Experimentally, CdI2 (4-layer polytype, P-3m1) has a smallest direct gap of 3.6 eV (film, 150 nm, 295 K, optical absorption). According to HSE06+D3, an atomically thin sheet of 16H polytype of CdI$_2$ in No. 186 (2 layers) has a computed smallest direct gap of 3.591 eV.